compound	space group	system	method	remark	result	measured
Al$_5$Rh	P$\bar{6}$2m, hexagonal	-	MS1	-	atomic volume 15 Å^3/atom	-
InCsTe	P3m1, trigonal	-	r2SCAN	-	enthalpy of formation -0.8 eV atom⁻¹	-
PbSiO$_4$	C222$_1$, orthorhombic	at the lattice parameters of SnSiO$_4$	HSE06+BSE	-	binding energy E$_b$ of the lowest-energy direct exciton 0.982 eV; energy of the first bright exciton 2.345 eV	-
ZnPd$_3$CuHf	R3m, rhombohedral	at the lattice parameters of HfMn$_3$CuZn	HSE06	without LO-TO splitting	top zone-centre optical mode 541 cm⁻¹	-
In2CuAg	Pm	-	PET-MAD-S 1.6 (machine-learned potential)	-	atomic volume 19 Å^3/atom	-
In2AsPSe8	P1	-	rVV10	doubtful: the gap is so narrow that the bands may be inverted	harmonic mean of the directional hole effective masses 0.471 m_e	-
Zr$_2$N$_2$O	I4/mmm, tetragonal	-	r2SCAN0	-	calculated smallest direct gap 4.129 eV	-
Ti$_4$Si$_3$GeSe$_4$	I$\bar{4}$2m, tetragonal	-	PBEsol	-	enthalpy of formation -0.9 eV atom⁻¹	-
SbTeO	I4/mmm, tetragonal	-	PBEsol	-	atomic volume 22 Å^3/atom	-
In3Al2GaSb6	P31m	+0.75% biaxial strain in the (0001) plane	SevenNet-0 (machine-learned potential)	-	lowest optical phonon frequency at Γ (imaginary shown as negative) 44.11 cm⁻¹	-
ZnC$_4$H$_4$Se$_2$S$_2$	C2, monoclinic	-	PBEsol	-	direction-averaged optical dielectric constant 4.186; orientationally averaged refractive index in the long-wavelength limit 2.046	-
Sc$_3$C$_2$	R$\bar{3}$c, rhombohedral	-	PET-OMAD-S (machine-learned potential)	-	elastic constant C$_{44}$ 83.49 GPa; ν$_{VRH}$ 0.266; polycrystalline longitudinal elastic wave velocity v$_l$ 8.074 km/s; polycrystalline transverse sound velocity 4.556 km/s; elastic Debye temperature θ$_D$ 613.2 K	-
Mg$_3$ZnSr$_3$Si$_2$	P$\bar{6}$2m, hexagonal	-	MACE-MPA-0 (machine-learned potential)	-	polycrystalline shear modulus in the Voigt-Reuss-Hill approximation 26.75 GPa; isotropic Young's modulus in the Voigt–Reuss–Hill (VRH) scheme 65.79 GPa; elastic constant C$_{11}$ 70.20 GPa; elastic constant C$_{12}$ 22.55 GPa; elastic constant C$_{13}$ 26.51 GPa; elastic constant C$_{33}$ 74.48 GPa	-
Pb2SeTe	P3m1	at 0.5 GPa	SCAN	-	calculated smallest direct gap 1.003 eV	PbSe0.5Te0.5 (alloy, Fm-3m) at ambient pressure: band gap = 0.3 eV (300 K, optical gap)
ZnCd$_4$S$_3$Te$_2$	R3m, rhombohedral	-	PBEsol	-	atomic volume 27 Å^3/atom	-
RhCu$_3$Sc$_2$Si$_4$	C222, orthorhombic	-	PBEsol	-	atomic volume 15 Å^3/atom	-
D019 Ir$_3$Mo	-	+2.4% isotropic strain within the (11$\bar{2}$0) plane	HSE06	-	calculated band gap 0.0 eV	-
SiC	C2/m	-3.6% uniaxial strain along [100]	PBE0	-	atomic volume 10 Å^3/atom	unstrained SiC (24-layer polytype, R3m): volume = 10.37 Å³/atom (diffraction)
MgHfPd2	Fm-3m	-	HSE06	-	DOS within ~0.2 eV of E$_F$ 0.421 states/eV per atom; average v$_F$ 7.895 10⁵ m/s	-
InOs$_2$Ta	Fm$\bar{3}$m, cubic	-	HSE06	-	enthalpy of formation -0.2 eV atom⁻¹	-
ZrTe$_2$S$_6$	C2/m, monoclinic	-	r2SCAN+D3(BJ)	-	enthalpy of formation -0.6 eV atom⁻¹	-
Fe$_5$Mo	C2/m, monoclinic	at the lattice parameters of MoCr$_5$	vdW-DF-cx	-	DOS within ~0.2 eV of E$_F$ 0.750 states/eV per atom; spin polarisation near the Fermi level 15.28 %; largest single-site spin moment (m$_{max}$) 2.282 Bohr magnetons	-
Ag₂Al₂STeSe₂	#5	+1% biaxial strain in the (001) plane	r2SCAN	-	lowest optical phonon frequency at Γ (imaginary shown as negative) 29.18 cm⁻¹; direction-averaged optical dielectric constant 6.288; orientationally averaged refractive index in the long-wavelength limit 2.508	-
WN	Pm-3m	+2% biaxial strain in the (001) plane, other dimensions held	PBEsol	-	ρλ along the c-axis 11.31 10⁻¹⁶ Ω m²; strain-induced change in total energy 26.23 meV per atom; avg. in-plane stress (+ = tension) 17.44 GPa	-
In$_2$Al$_2$PAs$_3$	C2/m, monoclinic	-	AM05	-	DOS within ~0.4 eV of E$_F$ 0.430 states/eV per atom	-
Al2PAs	P-4m2	at 2 GPa	r2SCAN	without LO-TO splitting	top zone-centre optical mode 432 cm⁻¹	-
Cu$_2$Si	Fm$\bar{3}$m, cubic	-	HSE06	-	bulk modulus 112 GPa	-
β-silver cadmium iodide	I$\bar{4}$2m, tetragonal	-1.2% isotropic strain within the (100) plane	HSE06	-	calculated smallest direct gap 2.948 eV; strain-induced change in total energy 0.513 meV per atom; avg. in-plane stress (+ = tension) -0.176 GPa	-
Ag$_2$CuSbTe$_4$	Cmmm, orthorhombic	-	HSE12	-	calculated band gap 0.0 eV	-
W$_5$HfTa$_2$	Pmm2, orthorhombic	-	PBEsol	-	bulk modulus 253 GPa	-
Na$_2$K$_3$RbAs$_2$	P3m1, trigonal	-	r2SCAN-L	-	atomic volume 33 Å^3/atom	-
La6MoO12	R-3	-0.75% biaxial strain in the (10-10) plane	MACE-MPA-0 (machine-learned potential)	-	strain-induced change in total energy 1.038 meV per atom; avg. in-plane stress (+ = tension) -1.377 GPa	-